Hf₂NbC₃ (No. 164) by MACE-MPA-0 (machine-learned potential) (remark: without LO-TO splitting) → maximum zone-center phonon frequency (no LO-TO splitting) 639 1/cm
rhombohedral BaBiO3 (R-3) by optB88-vdW (remark: without LO-TO splitting) → maximum zone-center phonon frequency (no LO-TO splitting) 448 1/cm; vs experimental value: BaBiO3 (monoclinic distorted perovskite, C2/m): highest zone-centre phonon 570 cm⁻¹ (Raman scattering)